First-principles data

PBE0 run on monoclinic sodium antimony disulfide, single point on the r2SCAN geometry finished: computed VBM–CBM gap = 2.19 eV [experiment: optical gap 1.73 eV (at room temperature, by diffuse reflectance, on a powder)]
PBE+U run on KAg11V4O16 (Pbca) finished: average volume per atom = 15.2 Å3/atom
optB88-vdW run on half-Heusler niobium iron antimonide finished: shear modulus (isotropic average) = 77.9 GPa, orientation-averaged Young's modulus = 202 GPa, ν_iso = 0.298, elastic tensor component C11 = 309 GPa, elastic tensor component C12 = 95.3 GPa, elastic tensor component C13 = 95.3 GPa
r2SCAN+D4 run on cadmium chromium selenide spinel finished: spin magnetic moment of Cr = 2.94 μB
HSEsol run on rutile-type nickel fluoride finished: unit cell dimension a = 4.615 angstrom, lattice constant c = 3.043 angstrom [experiment: a = 4.651, c = 3.084 Å (tetragonal)]
optB88-vdW run on zirconium tin carbide MAX phase (P6_3/mmc) finished: formation energy per atom = -0.85 eV per atom
PBE0 run on CsInTe2 (C2/c), using the r2SCAN-rVV10 relaxed structure finished: computed VBM–CBM gap = 2.96 eV [experiment: CsInTe2 (I4/mcm): band gap 2.16 eV]
HSE06 with spin-orbit coupling run on 1T-zirconium disulfide, using the r2SCAN-rVV10 relaxed structure finished: computed VBM–CBM gap = 1.67 eV [experiment: band gap 1.68 eV (C6, indirect)]
G0W0 and the Bethe-Salpeter equation, for the lowest exciton, which may be dark or indirect run on Nb2O15Pb2Se4 (C2/c), single point on the r2SCAN geometry finished: computed optical bandgap = 3.93 eV [experiment: Nb2O15Pb2Se4 (monoclinic): band gap 3.15 eV]
HISS run on In2Te3 (Imm2), on the r2SCAN+rVV10 structure finished: computed VBM–CBM gap = 1.20 eV [experiment: In2Te3 (α, F-43m): band gap 1.1 eV (298 K)]
DFT-LDA run on YGG (yttrium gallium garnet) finished: computed VBM–CBM gap = 3.73 eV [experiment: optical gap 5.93 eV (8 K, host exciton peak)]
DFT (PBEsol) run on Heusler GaMn2V (Fm-3m) finished: average volume per atom = 11.8 Å3/atom [experiment: volume 14.15 Å³/atom (diffraction)]
HSE06 hybrid DFT run on tellurium-I, using the r2SCAN-rVV10 relaxed structure finished: computed smallest valence-to-conduction band separation at the same k-point = 0.64 eV [experiment: band gap 0.33 eV (0 K, direct)]
PET-MAD (a learned potential that was trained on r2SCAN), at its own relaxed structure and not DFT's run on rock-salt LiBr (Fm-3m) finished: formation energy per atom = -1.74 eV per atom [experiment: formation enthalpy -350.2 kJ/mol (298 K, thermochemical tables)]
rVV10 run on orthorhombic indium vanadate finished: formation energy per atom = -2.20 eV per atom
HSEsol run on dwornikite (NiSO4·H2O) finished: computed smallest valence-to-conduction band separation at the same k-point = 5.59 eV
PBE+D3 run on titanium nitride finished: average volume per atom = 9.3 Å3/atom [experiment: volume 9.51 Å³/atom (diffraction)]
CAM-B3LYP run on potassium triniobate (Cmcm), single point on the r2SCAN geometry finished: computed VBM–CBM gap = 7.28 eV [experiment: optical gap 3.06 eV (solid-state synthesis, photocatalyst powder)]
vdW-DF2 run on delta-AuSn (P63/mmc) finished: average volume per atom = 27.5 Å3/atom [experiment: volume 22.35 Å³/atom (diffraction)]
r2SCAN0 run on Ag3Ba4Ge20 (Pm-3n) finished: unit cell dimension a = 10.830 angstrom [experiment: a = 10.84 Å (diffraction)]
vdW-DF3-opt2 run on CdI2-type cobalt(II) bromide (remark: in its own antiferromagnetic order) finished: magnetic moment per atom = 0.00 μB per atom
PET-OMATPES (a learned potential that was trained on r2SCAN), at its own relaxed structure and not DFT's run on epsilon-cobalt monosilicide finished: average volume per atom = 10.5 Å3/atom
r2SCAN meta-GGA run on rutile zinc fluoride (P4_2/mnm) finished: computed smallest valence-to-conduction band separation at the same k-point = 4.28 eV [experiment: band gap 7.0 eV]
B3LYP run on manganese phosphorus trisulfide (C2/m) (remark: it relaxed far from the starting structure) finished: formation energy per atom = -0.68 eV per atom
revPBE run on Ag2In2GeSe6 (Cc) finished: unit cell dimension a = 13.225 angstrom, lattice parameter b = 7.807 angstrom, lattice constant c = 13.172 angstrom, β = 108.96 deg [experiment: a = 12.692, b = 7.492, c = 12.644 Å (on the paper's own axes)]
DFT (PBEsol) run on orthorhombic IrV finished: average volume per atom = 13.4 Å3/atom [experiment: volume 13.67 Å³/atom (diffraction)]
BEEF-vdW run on cesium dihydrogen phosphate (P2_1/m) finished: computed VBM–CBM gap = 5.08 eV
G0W0 from r2SCAN run on chalcopyrite AgAlS2 (I-42d), on the r2SCAN structure finished: computed smallest valence-to-conduction band separation at the same k-point = 3.44 eV [experiment: band gap 3.13 eV (single crystal, room-temperature gap)]
DFT-LDA run on CeIn3 (Pm-3m) finished: formation energy per atom = -0.43 eV per atom [experiment: formation enthalpy -47.88 kcal/mol (AuCu3 type, 298 K, DTA)]
r2SCAN meta-GGA run on sphalerite-type cadmium selenide finished: average volume per atom = 28.8 Å3/atom [experiment: CdSe (P63mc): volume 28.05 Å³/atom (diffraction)]
PBE0 run on O18Pb2Se5V3 (Pnma), lattice parameters and atomic positions from r2SCAN+U finished: computed smallest valence-to-conduction band separation at the same k-point = 4.67 eV
vdW-DF2 run on YCrO4 (I41/amd) finished: spin magnetic moment of Cr = 0.76 μB